Task: estimate the HSE06@PBE result for ordered Ga0.75Al0.25N (space group P3m1) ((10-10) biaxial strain, ε = +1.2%).
Answer: calculated minimum direct band gap 3.431 eV
As measured, Ga0.75Al0.25N (alloy, P63mc) has a band gap of 3.95 eV (film, 106 nm, 300 K, spectroscopic ellipsometry).

Q: What does HSE06@PBE give for Al2S3 (space group Cc) (lattice fixed to that of Ga2S3)?
A: The calculated minimum direct band gap is 3.848 eV.
Measurements on unstrained Al2S3 (P61) find a band gap of 4.1 eV.